First-principles data

formula	symmetry	system	functional	remark	result	lab value
double perovskite Sr2NiUO6	-	-	r2SCAN+U	-	average volume per atom 14 Å³/atom	-
Ag2CdSiTe4	I-4	(110) surface plane	r2SCAN	on (110), next to Cd and Te	dissociation barrier of adsorbed H2 (r2SCAN) 0.93 eV; r²SCAN barrier height E_b for dissociative chemisorption of gaseous H2 0.879 eV; r2SCAN transition-state energy for H2 dissociation 0.88 eV	-
Pd7Se2	P2_1/c	(113) surface plane	r2SCAN	-	WF 5.0 eV	-
HfW2O8	P2/c	(010) surface plane	r2SCAN	-	surface energy σ 0.4 J/m^2	-
ScO	Pmmn	N in an interstitial position	r2SCAN	-	binding energy for single-N insertion 3.09 eV; volume change on inserting one N atom 4.6 Å^3; difference in total cell magnetic moment (with minus without one interstitial N atom) 0.00 μ_B	-
TmZrNi8As4	Cmmm	(131) surface plane	RPBE	-	RPBE-calculated hydrogen adsorption energy ΔE_H* -0.48 eV; RPBE-calculated nitrogen adsorption energy ΔE_N* -0.16 eV; RPBE adsorption energy of H relative to that of N -0.31 eV	-
CeCoGe	P4/nmm	-	PBEsol	-	E_form -0.6 eV atom⁻¹	-
Sm5Ga2Te2	Cmce	-	r2SCAN	4f moments left out	net magnetic moment μ 0.3 Bohr magnetons per atom	-
Zr2V2C3	C2/m	-	revTPSS	-	net magnetic moment μ 0.0 Bohr magnetons per atom	-
orthorhombic CaTiO3	Pnma	-	HSE06	-	average volume per atom 11 Å³/atom	volume 11.17 Å³/atom (diffraction)
Hf3Cu4Ge2	P-62m	-	r2SCAN	-	bulk modulus B_0 155 GPa	-
TiCuGe	Pnma	-	r2SCAN	-	calculated density 7.09 g cm⁻³; decomposition energy (negative if stable) 22 meV per atom; E_coh per atom 4.61 eV atom⁻¹; density of states at the Fermi level 0.59 per eV per atom	-